VO (vanadium oxide) (space group No. 139); PBE; unit-cell parameter a 3.030 angstrom; cell parameter along the c axis 4.264 angstrom
Ga5P2As3 (space group R3m), Si substituting for As (site 2 of 3), 1 in 12; PBEsol; calculated widest DOS gap near the Fermi level EF 0.645 eV; calculated gap between the highest occupied and lowest unoccupied levels 0.000 eV; vs lab value: undoped GaAs0.6P0.4 (alloy, F-43m): band gap = 1.91 eV (300 K)
InGaSSe (space group P-6m2), P substituting for Se, 1 in 8; rVV10 (remark: doubtful: the moment doesn't fit the electron count, so bands are partly filled on this k-mesh); net spin magnetisation per cell 0.556 μB; largest single-site spin moment (m_max) 0.067 μB
corundum-type Ti₂O₃ (space group No. 167), neutral point defect Tiᵢ, supercell size: 40 atoms; r2SCAN (remark: doubtful); DOS within ~0.4 eV of EF 0.498 states/eV per atom